{"formula": "RbBiGeS4", "sg": "#14", "xc": "HSE06", "calculated energy band gap [eV]": 2.95, "experiment": "RbBiGeS4 (monoclinic): band gap 2.23 eV"}
{"formula": "matlockite-type PbBrF", "xc": "PBE0", "cell volume per atom [Å3/atom]": 22.9, "experiment": "volume 22.10 Å³/atom (diffraction)"}
{"formula": "CsAg5Te3", "sg": "#136", "xc": "r2SCAN+rVV10, corrected for spin-orbit coupling", "formation energy from the elements [eV per atom]": -0.34}
{"formula": "Na2Ti3O7", "sg": "#11", "xc": "MS2", "remark": "without LO-TO splitting", "highest Γ-point phonon frequency [cm⁻¹]": 905}
{"formula": "NaCl-type SrO", "xc": "HSE06", "remark": "of the electrons alone, at long wavelengths", "real part of the refractive index": 1.83, "linear birefringence": 0.000, "experiment": "refractive index 1.87 (average index)"}
{"formula": "CaTa4O11", "sg": "P6322", "xc": "PBEsol", "formation energy from the elements [eV per atom]": -3.02}
{"formula": "Pb4(BO3)2(SO4)", "sg": "P21/c", "xc": "BLYP", "remark": "it relaxed far from the starting structure", "formation energy from the elements [eV per atom]": -1.72}
{"formula": "WOF4", "sg": "#2", "xc": "vdW-DF-cx", "formation energy from the elements [eV per atom]": -2.62, "experiment": "WOF4 (C2/m): formation enthalpy -1394.4 kJ/mol, or -2.4087 eV/atom (298.15 K)"}
{"formula": "Tl2Hg3Se4", "sg": "C2/c", "xc": "HSE06+D3", "cell volume per atom [Å3/atom]": 26.6, "experiment": "volume 27.26 Å³/atom (293 K, diffraction)"}
{"formula": "BiCuOSe", "sg": "#129", "xc": "r2SCAN", "cell volume per atom [Å3/atom]": 17.3}
{"formula": "CsSbSe2", "sg": "#14", "xc": "r2SCANh", "formation energy from the elements [eV per atom]": -0.86}
{"formula": "Na2ZnGe2S6", "sg": "#9", "xc": "PBEsol", "formation energy from the elements [eV per atom]": -0.72}